Calculated properties

SSeZr, 2D form, under an in-plane biaxial strain of +0.5%
functional: GFN1-xTB (tight binding)
electron effective mass: 1.12 mₑ

ordered PdGe0.5Si0.5 [Pmc2_1], biaxial ε∥ = -1.5%, (001) plane
functional: PBEsol
a: 3.466 Å
lattice constant b: 6.054 Å
c: 5.724 Å
ρ_calc: 8.672 g/cm³
mean NN distance: 2.453 Å
shortest Si–neighbor distance in the first coordination shell: 2.426 Å

L12 Ir3Ta [Pm-3m]
functional: LDA
lowest Γ-point phonon frequency excluding acoustic modes (imaginary reported as negative): 134.1 cm⁻¹

HgZnPI [Pmm2], -2% biaxial strain in the (001) plane
functional: PBEsol
longest Zn–neighbour distance in the first coordination sphere: 2.302 Å
ε⊥ (normal to the (001) plane): 2.148 %

NbO9Sr3Ti2 [P4/mmm], biaxial ε∥ = -1.5%, (001) plane
functional: PBE
a: 3.928 Å
c: 12.07 Å
ρ_calc: 5.311 g/cm³
mean NN distance: 2.123 Å
shortest Nb–neighbor distance in the first coordination shell: 1.964 Å
longest Nb–neighbour distance in the first coordination sphere: 2.018 Å

2H-tungsten(IV) selenide, external pressure of 1.5 GPa
functional: PBE+D3(BJ)
remark: without LO-TO splitting
maximum zone-center phonon frequency (no LO-TO splitting): 309 cm⁻¹
lab value: WSe2 (P63/mmc) at ambient pressure: highest zone-centre phonon 310 cm⁻¹ (resonant Raman scattering)

rutile tin(IV) oxide, uniaxial strain ε = -1% along [100]
functional: rigid-ion Morse (force field)
E_strain: 0.665 meV atom⁻¹
uniaxial stress (+ tensile, − compressive): -1.766 GPa

A15 V3Ga [Pm-3n], no spin
functional: WC
remark: doubtful: it includes the strain energy of another functional's geometry
total energy referenced to the ferromagnetically initialised calculation: 1.34 meV per V atom

quartz-type gallium(III) phosphate, biaxial ε∥ = -2.4%, (0001) plane
functional: LDA
electron effective mass: 0.53 mₑ

CFe2HoSi [Cmcm]
functional: PBE
cell volume per atom: 13 Å³/atom

lead monoselenide (PbSe) [Pm-3m]
functional: LDA
cell volume per atom: 24 Å³/atom
lab value: PbSe (Fm-3m): volume 28.71 Å³/atom (diffraction)

ordered In0.375Ga0.375Al0.25N [Cm], biaxial ε∥ = +3%, (100) plane
functional: PBE
reciprocal of the direction-averaged inverse hole effective mass: 0.353 mₑ
E_strain: 21.61 meV atom⁻¹
half-trace of the in-plane stress tensor (compression negative): 8.439 GPa

hexagonal lanthanum trichloride, external pressure of 8 GPa
functional: r2SCAN
a: 6.952 Å
c: 4.355 Å
ρ_calc: 4.469 g/cm³
mean NN distance: 2.820 Å
shortest Cl–neighbor distance in the first coordination shell: 2.820 Å
longest Cl–neighbour distance in the first coordination sphere: 2.899 Å
lab value: LaCl3 (P63/m) at ambient pressure: a = 7.483, c = 4.375 Å, density 3.8 g/cm³

FeHI [P63/mmc]
functional: r2SCAN
remark: not the ground state
magnetization M: 1.1 μ_B/atom

ordered SnS0.5Se0.5, 2D form, +3.2% in-plane uniaxial strain perpendicular to the shortest lattice vector, other dimensions fixed
functional: PBE
electron affinity: 3.4 eV

Ag2InO5Ta [P4mm], external pressure of 5 GPa
functional: r2SCAN
cell volume per atom: 14 Å³/atom

hexagonal diamond (carbon)
functional: revPBE
cell volume per atom: 6 Å³/atom
lab value: volume 5.56 Å³/atom (diffraction)

Cs2PbZnBr6 [Pmm2], at 1 GPa
functional: HSE06@PBE
computed energy band gap: 2.3 eV

Cs2Pb2Cl3IBr2 [Pmm2], +2% biaxial strain in the (001) plane
functional: PBEsol
electron effective mass: 0.23 mₑ

HfN4Si2 [R3m]
functional: PBEsol
remark: doubtful
computed energy band gap: 2.3 eV

WSiO4 [F-43m]
functional: LDA
electronic DOS in a window of about ±0.2 eV centered on the Fermi energy: 0.786 states/eV per atom

MoSeTe [Pm]
functional: HSE06@PBE
computed direct band gap: 1.292 eV

Co8MoNbTa2 [P3m1], biaxial ε∥ = +0.8%, (0001) plane
functional: PET-OMat-S (machine-learned potential)
E_strain: 2.008 meV atom⁻¹
half-trace of the in-plane stress tensor (compression negative): 3.150 GPa

ordered W0.5Mo0.5Te2, 2D form
functional: HSE06
electron affinity: 3.5 eV

GeSiVZr [Pm]
functional: PBEsol
cell volume per atom: 16 Å³/atom

CoFe2Ni [I4/mmm]
functional: EAM (force field)
cell volume per atom: 11 Å³/atom

HfZrO4 [Pc]
functional: PET-MAD-S 1.6 (machine-learned potential)
cell volume per atom: 11 Å³/atom

ordered In0.4Ga0.6P0.6As0.4 [Cm], biaxial ε∥ = -0.75%, (100) plane
functional: PBE
a: 13.55 Å
lattice constant b: 4.058 Å
c: 9.913 Å
ρ_calc: 4.741 g/cm³
mean NN distance: 2.434 Å
shortest As–neighbor distance in the first coordination shell: 2.477 Å

ordered CdS0.4Se0.4Te0.2 [I-4m2]
functional: PBEsol
reciprocal of the direction-averaged inverse hole effective mass: 0.165 mₑ

O6SnSr2Zr [I4/m]
functional: rev-vdW-DF2
remark: doubtful
reciprocal of the direction-averaged inverse hole effective mass: 2.422 mₑ

MoReS4 [P-6m2]
functional: PET-OMat-S (machine-learned potential)
remark: doubtful: it includes the strain energy of another functional's geometry
formation enthalpy: -0.6 eV/atom

AlBNP [P-6m2], +4.5% [1-100]/[11-20] shear strain
functional: LDA
remark: without LO-TO splitting
maximum zone-center phonon frequency (no LO-TO splitting): 1057 cm⁻¹